When Al2Ag (space group Pmmn, No. 59) is calculated with r2SCAN meta-GGA, the volume is 16.3 Å^3/atom.
When Mg2Ba3 (space group P4/mmm, No. 123) is calculated with r2SCAN meta-GGA, the volume is 47.2 Å^3/atom.
We ran r2SCAN meta-GGA on RhLaF7 (space group P21/c, No. 14) and found that its volume is 15.7 Å^3/atom.
When Y2ZrInO (space group P4/mmm) is calculated with r2SCAN meta-GGA, the volume is 20.7 Å^3/atom.
When Ga2Ir2ScLa (space group P-3m1, No. 164) is calculated with r2SCAN meta-GGA, the volume is 19.6 Å^3/atom.
When YO (space group Fddd) is calculated with r2SCAN meta-GGA, the volume is 20.2 Å^3/atom.
We ran r2SCAN meta-GGA on ScRbAs2O7 (space group P21/c, No. 14) and found that its volume is 16.1 Å^3/atom. In experiments on it, the volume is 15.93 Å³/atom (293 K, diffraction).
When Al4Co3Fe (space group P4/mmm, No. 123) is calculated with r2SCAN meta-GGA, the volume is 11.7 Å^3/atom.
We ran r2SCAN+U+rVV10 on Cr3KCs4Cl12 (space group I4/mmm, No. 139) and found that its volume is 27.5 Å^3/atom.
When Sn6CuLa2 (space group Amm2, No. 38) is calculated with r2SCAN meta-GGA, the volume is 27.1 Å^3/atom.
We ran r2SCAN meta-GGA on BiInRh2Nb2 (space group I-42d, No. 122) and found that its volume is 20.1 Å^3/atom.
When Cu2LuLiAs2 (space group P-3m1, No. 164) is calculated with r2SCAN meta-GGA, the volume is 15.9 Å^3/atom.
We ran r2SCAN+rVV10 on ScAgTe2 (space group P-421m, No. 113) and found that its volume is 26.4 Å^3/atom.
We ran r2SCAN meta-GGA on RbCsF3 (space group Cm, No. 8) and found that its volume is 22.3 Å^3/atom.
When PdAsS (space group Pca21, No. 29) is calculated with r2SCAN meta-GGA, the volume is 17.9 Å^3/atom. Measurements on PdAsS (P213) find a volume of 17.56 Å³/atom (diffraction).
When Ga2Pt3Y (space group P63/mmc, No. 194) is calculated with r2SCAN meta-GGA, the volume is 17.1 Å^3/atom.
When Mg3RuRh2Ga3 (space group P-62m) is calculated with r2SCAN meta-GGA, the volume is 15.5 Å^3/atom.
When Au2PdF6 (space group P-1, No. 2) is calculated with r2SCAN+rVV10, the volume is 14.0 Å^3/atom.
When Rb3Ag2CrBr9 (space group P-3m1) is calculated with r2SCAN+U+rVV10, the volume is 30.0 Å^3/atom.
When W2PdPt8 (space group C2/m) is calculated with r2SCAN meta-GGA, the volume is 15.3 Å^3/atom.
We ran r2SCAN meta-GGA on FeCo6Pt12 (space group R-3) and found that its volume is 14.0 Å^3/atom.
We ran r2SCAN meta-GGA on KTcF6 (space group P312) and found that its volume is 18.6 Å^3/atom.
We ran r2SCAN meta-GGA on Sn2Ni2Y (space group C2/m, No. 12) and found that its volume is 19.4 Å^3/atom.
When KLi2ScI6 (space group R3) is calculated with r2SCAN+rVV10, the volume is 35.2 Å^3/atom.
We ran r2SCAN meta-GGA on Ca2Cu15Zn2 (space group R-3m) and found that its volume is 13.8 Å^3/atom.
We ran r2SCAN meta-GGA on Co7Cr (space group P-6m2, No. 187) and found that its volume is 10.9 Å^3/atom.
When Pa3LiNa4Se8 (space group R-3m, No. 166) is calculated with r2SCAN+rVV10, the volume is 25.4 Å^3/atom.
When Ni6CrNb (space group Pmm2, No. 25) is calculated with r2SCAN meta-GGA, the volume is 11.5 Å^3/atom.
When MnCoO3 (space group R-3, No. 148) is calculated with r2SCAN+U, the volume is 9.7 Å^3/atom.
We ran r2SCAN meta-GGA on ZrLiRbS3 (space group P21/m, No. 11) and found that its volume is 24.5 Å^3/atom.
We ran r2SCAN+rVV10 on C6H10N18O4 (space group P21/c) and found that its volume is 9.6 Å^3/atom. When C6H10N18O4 (P21/c) is measured, the volume is 9.88 Å³/atom (173 K, diffraction).
When CeCl3·7H2O (space group P-1, No. 2) is calculated with r2SCAN+rVV10, the volume is 10.4 Å^3/atom. Experiment gives it a volume of 10.74 Å³/atom (120 K, diffraction).